Calculated properties

Calculations on beta-N4Si3 with RPBE (remark: doubtful: it includes the strain energy of another functional's geometry) yield a formation energy of -1.00 eV/atom. As measured, it has a formation enthalpy of -828 kJ/mol (powder, 298.15 K, fluorine combustion calorimetry).

With PBE, we obtain for beta-NaS (remark: doubtful: it includes the strain energy of another functional's geometry) a formation energy of -0.83 eV/atom. Measurements on it find a formation enthalpy of -398 kJ/mol for Na2S2 (powder, 298.15 K, experimental value quoted from the National Bureau of Standards tables).

With PBEsol, we obtain for trigonal Mg3Se4Zn (P3m1) a formation energy of -1.07 eV/atom.

With PBEsol, we obtain for tetragonal O8Si3Zr (P-4m2) a formation energy of -2.90 eV/atom.

With PBE+D3(BJ), we obtain for Sn2PtTe3S2Se (P3m1) a formation energy of -0.28 eV/atom.

Calculations on Li2SrTa2O7 (I4/mmm) with PBEsol (remark: doubtful: it includes the strain energy of another functional's geometry) yield a formation energy of -2.89 eV/atom.

With PBE+D3(BJ), we obtain for SnTe2 (P63mc) a formation energy of -0.14 eV/atom.

Calculations on cubic O6ReSr2W (Fm-3m) with PBE (remark: doubtful: it includes the strain energy of another functional's geometry) yield a formation energy of -2.19 eV/atom.